Crystal; Space group; experiment; Theory; Average volume per atom [Å³/atom]
Ga4NP2As; P3m1, no. 156; -; PET-OMat-S (machine-learned potential); 19
Zn4C4PN7; P1, no. 1; -; PET-OMAD-S (machine-learned potential); 14
Sr2SnP2; Cmc2_1, no. 36; -; r²SCAN; 28
NiPtSi4; P4/mmm; -; LDA; 14
VFe5S8; Pm, no. 6; -; PBEsol; 15
SrMgIn3; F222, no. 22; -; MS0; 28
ZrPt2Si2; P4/nmm, no. 129; -; PBEsol; 16
rock-salt LaN; Fm-3m; volume = 18.62 Å³/atom (diffraction); MS-B86bl; 19
Sn4Ge10SiC; P1, no. 1; -; LDA; 23
Mg2Pt3Si; R-3m, no. 166; -; PBEsol; 16
Ag2BiSbF8; I4/mmm, no. 139; -; PBEsol+D3(BJ); 14
Cu2HgSnSe3Te; Cm, no. 8; -; r²SCAN; 26
NaRhSe2; R-3m, no. 166; -; HSE06; 20
AuGaS2; R-3m, no. 166; -; HSE06; 20
HfNbAg; P4/nmm, no. 129; -; PBEsol; 18
CuS; F-43m, no. 216; CuS (P63/mmc): volume = 17.04 Å³/atom (diffraction); GAM; 18